Computed values

crystal & symmetry & case & expt. & functional & remark & result \\
\hline
Al$_{4}$HfZrC$_{5}$ & No. 160 & +1.2% biaxial strain parallel to (0001) & - & PET-OMat-S (machine-learned potential) & - & energy relative to the unstrained cell 4.744 meV/atom; mean in-plane stress, positive in tension 5.132 GPa \\
In$_{3}$B$_{2}$As$_{5}$ & No. 160 & - & - & DFT-PBEsol & - & theoretical band gap 0.00 eV \\
LiCu & Pm-3m & - & - & PW91 & - & theoretical band gap 0.00 eV \\
chalcopyrite copper aluminum sulfide & - & - & volume = 18.57 Å³/atom (diffraction) & DFT-PBEsol & - & volume 18.1 Å³ per atom \\
Bi$_{2}$Sb$_{4}$Te$_{9}$ & - & two-dimensional structure, +2% in-plane biaxial strain & - & DFT-PBE & - & mean distance to the nearest neighbour 3.072 Å; height between the outermost atoms 7.382 Å; shortest distance from Bi to its first shell of neighbours 3.108 Å; longest distance from Bi to its first shell of neighbours 3.275 Å \\
Sn2Ge3Se3Te2 & R3m & - & - & DFT-PBE & - & electron effective mass 0.39 electron masses \\
SrFe$_{2}$TiO$_{6}$ & No. 146 & - & - & DFT-PBEsol & - & volume 11.0 Å³ per atom \\
Ta2W3Ge5Si5 & Cm & -2.4% uniaxial strain along [010] & - & DFT-PBEsol & - & longest distance from Ta to its first shell of neighbours 2.747 Å; mean transverse strain 0.329 % \\
Rb$_{2}$MnS$_{2}$ & No. 72 & - & - & DFT-r2SCAN & not the ground state & theoretical band gap 2.07 eV \\
ordered Hg$_{0.5}$Zn$_{0.5}$Te & No. 156 & - & - & DFT-PBEsol & - & volume 31.2 Å³ per atom \\
potassium fluorohafnate & No. 15 & +1% biaxial strain parallel to (001) & - & DFT-PBEsol & doubtful & hole mass (harmonic mean over directions) 8.180 m_e \\
magnesium metasilicate & No. 8 & - & MgSiO3 (enstatite, Pbca): band gap = 8.8 eV (300 K, normal-incidence specular reflectance) & TPSS & - & theoretical band gap 1.86 eV \\
TaZr$_{2}$NbO$_{8}$ & No. 115 & at a pressure of 7.5 GPa & - & PET-OMat-S (machine-learned potential) & - & volume 10.7 Å³ per atom \\
Heusler LiAg$_{2}$In & No. 225 & - & a = 6.57 Å (diffraction) & DFT-PBEsol & - & lattice constant a 6.506 Å; density 8.140 g/cm³; mean distance to the nearest neighbour 2.817 Å \\
Ti$_{3}$SiO$_{8}$ & No. 12 & +0.8% biaxial strain parallel to (001) & - & GFN1-xTB (tight binding) & doubtful & electron effective mass 1.68 electron masses \\
In2SeS & - & sheet & - & SCAN & doubtful & ionization energy 6.52 eV \\